Calculated properties

Crystal & Space group & Case & Functional & Result & observed \\
\hline
InAsS4 & I-4 & - & G₀W₀@r2SCAN & computed Eg^G₀W₀ 3.44 eV & - \\
NaMo3Te3 & P63/m & - & r2SCAN & compression modulus 35 GPa & - \\
InGaTe3 & Cc & (010) surface plane & r2SCAN+rVV10 & electron affinity (semilocal DFT) 3.92 eV; semilocal IP 4.82 eV & - \\
MgTiAu2 & Fm-3m & (110) surface plane & RPBE & carbon adsorption energy calculated with the RPBE functional 2.27 eV & - \\
Lu3Ni6Si2 & Im-3m & (100) surface plane, no spin & r2SCAN & surface energy per unit area 1.9 J m⁻² & - \\
T′-phase La2CuO4 & - & - & r2SCAN & average volume per atom 14 Å³/atom & La2CuO4 (Cmce): volume 13.63 Å³/atom (diffraction) \\
Mn3Ru2Si3 & P63/mcm & - & r2SCAN & D_calc 6.88 g/cm³; energy relative to competing phases 117 meV per atom; cohesive energy Ec 4.92 eV per atom; DOS at the Fermi level 0.38 per eV per atom & - \\
Mo2Si & I4/mcm & - & r2SCAN & shear modulus 129 GPa; Young's modulus E 333 GPa & - \\